Calculated properties

compound; space group; system; method; remark; result; expt.
C4Ge2Si5Sn; Pm, #6; -; r²SCAN; -; "mean bond length at the Ge site for 4-fold coordination 2.364 angstrom; mean bond length at the C site for 4-fold coordination 2.037 angstrom"; -
GeSeSn2Te2; P3m1, #156; -; GGA-PBEsol; doubtful: it includes the strain energy of another functional's geometry; formation energy per atom -0.29 eV per atom; -
C54 TiGe2; Fddd; -; GGA-PBE; -; formation energy per atom -0.42 eV per atom; -
S2SeZn3(11-20) surface; P3m1, #156; 7.7 Å thin film; GGA-PBEsol; -; valence band maximum below the vacuum level 5.92 eV; -
δ-CsPbI3; Pnma; (010) surface, 9.5 Å film; GGA-PBEsol; -; valence band maximum below the vacuum level 5.67 eV; CsPbI3 (orthorhombic perovskite, Pnma): ionisation energy 6.25 eV (film, UPS with fitted band onset)
Al6N5P; P3m1, #156; neutral nitrogen vacancy defect (site 5 of 5), 36-atom host supercell, chemical potentials taken from the elemental phases; revPBE; doubtful: it includes the strain energy of another functional's geometry; defect formation energy 5.78 eV; -
Ga3InN4; Cm, #8; -; GGA-PBEsol; -; atomic volume 12.3 A^3/atom; -
SeTe(100) surface; C2, #5; 22.0 Å thin film; GGA-PBE; -; valence band maximum below the vacuum level 5.27 eV; -
Al2MgO4; R3m, #160; fluorine atom occupying an oxygen lattice site (site 2 of 4), 1 of 16 replaced; PBE+D4; doubtful: it includes the strain energy of another functional's geometry; ΔE_sub 2.77 eV; -
BaSe2(010) surface; C2/c, #15; 12.0 Å thin film; HSE06@PBE; -; calculated bandgap 1.57 eV; -
CoPd; -; slab cut parallel to the (001) plane, thickness ≈ 9 Å, indexed as {311} in the underlying cubic cell; DFT-LDA; -; calculated bandgap 0.00 eV; -
Ni4Pt2Si3; Amm2; -; SevenNet-l3i5 (machine-learned potential); -; elastic Debye temperature θ_D 279.2 K; -
brucite-type H2O2Zn; -; ultrathin sheet, 3L; r2SCAN+D3(BJ); -; energy of cleavage 0.66 J m⁻²; -
SD-Li2NO2P; -; silicon atom occupying a phosphorus lattice site, 1 of 6 replaced; PW91; doubtful: it includes the strain energy of another functional's geometry; ΔE_sub 1.12 eV; -
Si4TiW(110) surface; F222, #22; 8.1 Å thin film; GGA-PBEsol; -; E_vac − E_F 4.36 eV; -
Sb2SrZn2(11-20) surface; P-3m1, #164; 4.6 Å thin film; GGA-PBEsol; doubtful: it includes the strain energy of another functional's geometry; surface formation energy 0.53 J m⁻²; -